Calculations on orthorhombic ordered Mg0.4Cd0.4Hg0.2Te (space group #44) ((100) biaxial strain, ε = -1.6%) with GGA-PBEsol yield a lowest optical phonon at the zone centre (negative if imaginary) of 21.39 cm⁻¹.
With DFT-LDA, we obtain for orthorhombic InGaAlAs3 (space group #44) a volume of 24 Å³/atom.
Calculations on monoclinic SrCaYAgSe4 (space group #10) ((001) biaxial strain, ε = -1.6%) with HSE yield a theoretical band gap of 1.7 eV.
Calculations on Tl2SnZn2Te4 (space group C2/m) with r²SCAN yield a lattice constant a of 16.58 Å, a lattice constant b of 4.381 Å, a lattice constant c of 8.438 Å, a density of 6.706 g/cm³, a mean distance to the nearest neighbour of 2.891 Å and a β of the conventional cell of 109.2 °.
Calculations on LaCu2Ga3 (space group P6/mmm) with OFR2 yield a theoretical band gap of 0.0 eV.
With PET-OMat-S (machine-learned potential), we obtain for ZrNbMn2 (space group P4/mmm) a shear modulus (Hill average) of 61.66 GPa, a Young's modulus (Hill average) of 164.5 GPa, an elastic constant C11 of 313.7 GPa, an elastic constant C12 of 92.46 GPa, an elastic constant C13 of 92.53 GPa and an elastic constant C33 of 305.8 GPa.
Calculations on CaZn2Al2 (space group P4/mmm) with GGA-PBEsol yield a theoretical band gap of 0.0 eV.
With r²SCAN, we obtain for tetragonal Tl2ZnGeS4 (space group #121) (with the lattice vectors of Tl2CdGeS4) a mean distance to the nearest neighbour of 2.536 Å and a mean distance from the Zn site to its 4 nearest neighbours of 2.438 Å.
Calculations on rhombohedral ordered Cd0.75Hg0.25S0.5Se0.5 (space group #160) ((10-10) biaxial strain, ε = +3%) with r²SCAN yield a volume of 28 Å³/atom.
With HSE, we obtain for monoclinic AgIn2Sn (space group #8) a mean Fermi velocity of 9.531 10⁵ m/s.
Calculations on orthorhombic BaSnF4 (space group #38) with GGA-PBEsol yield a volume of 19 Å³/atom.
With GGA-PBEsol, we obtain for Y3S2 (space group R-3m) a density of states within about 0.2 eV of the Fermi level of 0.940 states/eV per atom, a shear modulus (Hill average) of 39.43 GPa, a Young's modulus (Hill average) of 101.1 GPa, an elastic constant C11 of 135.8 GPa, an elastic constant C12 of 32.08 GPa and an elastic constant C13 of 58.44 GPa.
Calculations on tetragonal BeTe (space group #136) with r²SCAN (remark: without LO-TO splitting) yield a top optical phonon of 505 cm-1. In the lab, BeTe (F-43m) shows a highest zone-centre phonon of 461 cm⁻¹ (film, Raman scattering).
Calculations on 2H-SiC (space group P63mc) (-0.5% uniaxial strain along [11-20]) with PET-MAD-S 1.6 (machine-learned potential) yield a volume of 10 Å³/atom. Experimentally, unstrained SiC (P63mc) has a volume of 10.34 Å³/atom (diffraction).
Calculations on cubic Tl2SCl6 (space group #225) with GGA-PBEsol yield a hole mass (harmonic mean over directions) of 1.145 m_e, a shear modulus (Hill average) of 10.04 GPa, a Young's modulus (Hill average) of 25.86 GPa, an elastic constant C11 of 30.28 GPa and an elastic constant C12 of 15.41 GPa.
Calculations on cubic MnGa4 (space group #229) ((111) biaxial strain, ε = -1%) with HSE yield a density of states within about 0.4 eV of the Fermi level of 0.225 states/eV per atom, a largest spin moment on one atom of 2.910 μB, an energy relative to the unstrained cell of 1.932 meV/atom and a mean in-plane stress, positive in tension of -1.744 GPa. In the lab, unstrained MnGa4 (cubic PtHg4 type, Im-3m) shows an ordered moment of 0.8 μB (for Mn, 1.5 K, neutron powder diffraction).
Calculations on hexagonal KClF2 (space group #194) with GW (G0W0 from PBE) yield a theoretical band gap of 7.8 eV.
Calculations on TiNiGe (space group P-62m) with MACE-MPA-0 (machine-learned potential) yield a shear modulus (Hill average) of 75.37 GPa, a Young's modulus (Hill average) of 195.3 GPa, an elastic constant C11 of 226.9 GPa, an elastic constant C12 of 97.11 GPa, an elastic constant C13 of 134.6 GPa and an elastic constant C33 of 263.7 GPa.
With rev-vdW-DF2, we obtain for tetragonal ordered Y2Si0.5Ge0.5S (space group #119) (remark: doubtful: the average over energy may be far from the value at the Fermi level itself, and can even change the other way) a density of states within about 0.2 eV of the Fermi level of 0.218 states/eV per atom.
Calculations on CaCuF4 (space group P21/c) with WC (remark: doubtful: it includes the strain energy of another functional's geometry) yield an energy of formation of -2.7 eV/atom.
With HSE, we obtain for tetragonal CaAgSbO4 (space group #82) a theoretical smallest direct gap of 3.012 eV and a hole mass (harmonic mean over directions) of 6.197 m_e.
With DFT-LDA, we obtain for tetragonal ordered CdSe0.5Te0.5 (space group #122) (P = 2 GPa) a lowest optical phonon at the zone centre (negative if imaginary) of 30.38 cm⁻¹.
With PET-OMat-S (machine-learned potential), we obtain for rhombohedral Li2CdPbBr6 (space group #146) an elastic constant C44 of 7.88 GPa, a Poisson's ratio (Hill average) of 0.338, a longitudinal speed of sound in a polycrystal of 2.625 km/s, a transverse speed of sound in a polycrystal of 1.298 km/s and an elastic Debye temperature of 141.4 K.
Calculations on orthorhombic InB3P2As2 (space group #38) with HSE12s yield a volume of 16 Å³/atom.
With SevenNet-l3i5 (machine-learned potential), we obtain for trigonal Ta5W (space group #164) (P = 4 GPa) a volume of 18 Å³/atom.
Calculations on orthorhombic ordered Ga0.8Al0.2P0.8As0.2 (space group #44) ((010) in-plane biaxial strain of +1.6%, no out-of-plane cell relaxation) with r²SCAN yield a mean distance to the nearest neighbour of 2.396 Å, a shortest distance from Ga to its first shell of neighbours of 2.387 Å and a longest distance from Ga to its first shell of neighbours of 2.457 Å.
With GW (G0W0 from r²SCAN), we obtain for orthorhombic Ba2SrZnS4 (space group #65) a theoretical band gap of 2.6 eV.
With GGA-PBEsol, we obtain for monoclinic Mg4ZnCdO6 (space group #12) a mean electronic relative permittivity of 4.057 and a long-wavelength refractive index (mean over directions) of 2.014.
With GGA-PBEsol, we obtain for orthorhombic RbHg2InSe4 (space group #23) (with the lattice vectors of CsHg2InSe4) a static permittivity of 10.
With PET-OMat-S (machine-learned potential), we obtain for YMn2Zn (space group R3m) a bulk modulus of 71 GPa.
With modified Tersoff (force field), we obtain for hexagonal diamond Si (space group #194) (uniaxial strain ∥ [0001]: +1%, transverse dimensions constant) a lowest optical phonon at the zone centre (negative if imaginary) of 186.4 cm⁻¹.
Calculations on NiSi (space group P63/mmc) with BEEF-vdW yield a density of states within about 0.2 eV of the Fermi level of 0.453 states/eV per atom and a mean Fermi velocity of 6.970 10⁵ m/s.